DFT results

[PBEsol] Cs3Cl2Br (P-3m1, no. 164): mean electronic dielectric constant ε∞ = 2.846, polarization-averaged long-wavelength refractive index = 1.687, birefringence (ne − no) = -0.003
[PBE] NaMgSb (P4/nmm), -3.6% biaxial strain in the (001) plane (remark: doubtful): mean electronic dielectric constant ε∞ = 9.530, polarization-averaged long-wavelength refractive index = 3.087
[PBE+D3(BJ)] aluminum nitride (F-43m, no. 216), +0.8% biaxial strain in the (110) plane: mean electronic dielectric constant ε∞ = 4.608, polarization-averaged long-wavelength refractive index = 2.147; vs measured: unstrained AlN (P63mc): refractive index 2.15 (at 413.3 nm); unstrained AlN (zinc blende, F-43m): electronic permittivity 4.2
[r2SCAN+D3(BJ)] YSc2InN4 (I4/mmm) (remark: doubtful): mean electronic dielectric constant ε∞ = 8.752, polarization-averaged long-wavelength refractive index = 2.958
[PBE] K4NaCl5 (I4/m, no. 87): mean electronic dielectric constant ε∞ = 2.328, polarization-averaged long-wavelength refractive index = 1.526, birefringence (ne − no) = 0.000, wavenumber of the lowest-lying optical phonon at the Brillouin zone centre (negative if imaginary) = -39.11 cm-1
[PBE] tin disulfide (Fd-3m, no. 227), +1% biaxial strain in the (001) plane (remark: doubtful): mean electronic dielectric constant ε∞ = 6.985; vs measured: unstrained SnS2 (P-3m1): electronic permittivity 7.6 (in the basal plane)
[PBEsol] stannite-type CuZn2GaS4, +1.5% uniaxial strain along [001], other dimensions held (remark: doubtful): mean electronic dielectric constant ε∞ = 7.235, polarization-averaged long-wavelength refractive index = 2.690
[PBEsol] Y2GaN3 (I4/mmm) (remark: doubtful): mean electronic dielectric constant ε∞ = 11.72
[PW91] 2H-SiC (P63mc), at 12 GPa, started as wurtzite: mean electronic dielectric constant ε∞ = 6.876; vs measured: SiC (P63mc) at ambient pressure: electronic permittivity 6.51 (in the basal plane, long-wavelength limit of Cauchy fit to measured indices)
[PBE] MgZn2S2Te (Imm2, no. 44) (remark: doubtful): mean electronic dielectric constant ε∞ = 6.150, polarization-averaged long-wavelength refractive index = 2.480
[PBE+U] Mg2CdZnO4 (P3m1, no. 156), at 3 GPa (remark: doubtful): mean electronic dielectric constant ε∞ = 4.079
[PBE] Mg2ZnO3 (P-3m1, no. 164), -2.4% biaxial strain in the (0001) plane: mean electronic dielectric constant ε∞ = 3.670, polarization-averaged long-wavelength refractive index = 1.916, birefringence (ne − no) = 0.003